Simulation summary

crystal & symmetry & case & method & remark & result & experimental value \\
\hline
ordered Mg0.25Zn0.75Se & P-43m & - & DFT-HSE06 & - & theoretical smallest direct gap 2.64 eV & - \\
YAu2 & I4/mmm & (112)-oriented surface & DFT-r2SCAN & - & work function φ 3.26 eV & - \\
MnCuAl2 & I4/mmm & u: 5.9, double counting: fixed, bands: r2scan, kelvin: 600 & r²SCAN+DMFT at 600 K with U = 5.9 eV and a fixed double counting, paramagnetic & - & charge gap of the paramagnetic DMFT solution 0.0 eV; maximum single-axis long-lived local moment of the paramagnetic phase from DMFT 1.72 μ_B; largest instantaneous local magnetic moment along one axis from DMFT 2.39 μ_B & - \\
Te & P3121 & - & DFT-r2SCAN & - & cell volume per atom 36.4 Å³/atom & volume 33.99 Å³/atom (diffraction) \\
ScPd2Ga & Fm-3m & - & r²SCAN+rVV10 & - & shear elastic modulus 38 GPa; Young's modulus E 106 GPa & - \\
Ti6ON2 & P-31m & - & DFT-r2SCAN & - & B0 193 GPa & - \\
diyttrium trisulfide & Pnma & - & DFT-r2SCAN & - & shear elastic modulus 45 GPa; Young's modulus E 113 GPa & - \\
In4GeSb2Te & I-42m & - & DFT-PBEsol & - & cell volume per atom 33.5 Å³/atom & - \\
Sc3AlO6 & R-3 & - & DFT-r2SCAN & - & magnetic moment 0.00 μB/atom & - \\
BiZrO4 & P-1 & - & the RPA on a reaction (on r²SCAN's orbitals, with some energies from r²SCAN) & from its rivals & RPA average voltage vs. Li down to 1.5 V 2.41 V & - \\
cobalt triphosphide skutterudite & - & compare: elements & DFT (LDA) & - & volume V calculated within the local density approximation (LDA) 13.68 Å³/atom; E_form calculated within the LDA -0.666 eV atom⁻¹ & volume 14.33 Å³/atom (diffraction), formation enthalpy -0.53 eV/atom (298 K) \\
Sc2Mo & P4/nmm & - & DFT-PBEsol & - & cell volume per atom 20.4 Å³/atom & - \\
Ca2PdSi & P21/m & - & DFT-r2SCAN & - & B0 49 GPa & - \\
Ti4VGe3 & P-31m & - & DFT-r2SCAN & - & magnetic moment 0.07 μB/atom & - \\
NH4CoPO4·6H2O & Pmn21 & - & r²SCAN+U+rVV10 & - & cell volume per atom 8.1 Å³/atom & - \\
Cr2SiO4 & Fddd & - & r²SCAN+U & - & enthalpy of formation -2.38 eV atom⁻¹ & - \\
LiCuF2 & R-3m & - & DFT-r2SCAN & - & ΔE (chalcopyrite − this phase) 190 meV per atom & - \\
NaCaCl3 & R-3 & - & DFT-r2SCAN & - & theoretical VBM–CBM gap 6.31 eV & - \\
Ca4AsBr5 & Cmmm & - & DFT-HSE06 & - & theoretical smallest direct gap 2.82 eV & - \\
GeSe & Cmcm & - & r²SCAN+rVV10 & - & magnetic moment 0.00 μB/atom & - \\
Mn2B3 & Cmcm & - & DFT-r2SCAN & the magnetic order is undecided & largest atom-resolved magnetic moment 2.79 μ_B; saturation magnetisation μ_0M_s 0.00 T; absolute value of the spin polarization at EF 0.00 %; min(E_non-FM) − EFM -4 meV per magnetic atom & - \\
CaCrF5 & C2/c & - & PBEsol+DMFT at 600 K & - & relative DMFT spectral weight of the magnetic ions at the poorer gap edge (taken as 0 for no gap or a gap set by a wide band) 87 % & - \\
Sr2MgTeO6 & C2/m & (10-1)-oriented surface & DFT-r2SCAN & - & surface formation energy 1.42 J m-2 & - \\
LaCuSi & P63/mmc & reaction: uptake_O2 & the RPA on a reaction (on r²SCAN's orbitals) & - & −ΔE_RPA for O2 uptake 11.05 eV per molecule & - \\